Within r²SCAN, RuP3 (space group Im-3) is found to have an atomic volume of 16.2 Å³ per atom.

Within r²SCAN, Yb4Sb2S (space group I-42d) is found to have an atomic volume of 26.8 Å³ per atom.

CsNaB2Se6 (space group P1) was studied in r²SCAN+rVV10, where its atomic volume equals 26.4 Å³ per atom.

Within r²SCAN+rVV10, Rb2TlSbI6 (space group P-1) is found to have an atomic volume of 45.9 Å³ per atom.

Cu3TaTe4 (space group P-43m) was studied in r²SCAN+rVV10, where its atomic volume equals 25.7 Å³ per atom.

SrMgHg2 (space group Fm-3m) was studied in r²SCAN, where its atomic volume equals 26.0 Å³ per atom.

Within r²SCAN, LaAgTiO4 (space group P4/nmm) is found to have an atomic volume of 13.3 Å³ per atom. When it is measured, the volume is 13.31 Å³/atom (diffraction).

PdSiS3 (space group Pmma) was studied in HSE06, where its atomic volume equals 25.9 Å³ per atom.

MgGaCl3 (space group R3m) was studied in r²SCAN+rVV10, where its atomic volume equals 24.2 Å³ per atom.

Within r²SCAN+rVV10, SnSbTe2Cl (space group R3m) is found to have an atomic volume of 31.8 Å³ per atom.

Within r²SCAN, Ac2O2Te (space group I4/mmm) is found to have an atomic volume of 24.7 Å³ per atom.

Within r²SCAN, La2Ni3Ru3B4 (space group P6/mmm) is found to have an atomic volume of 12.7 Å³ per atom.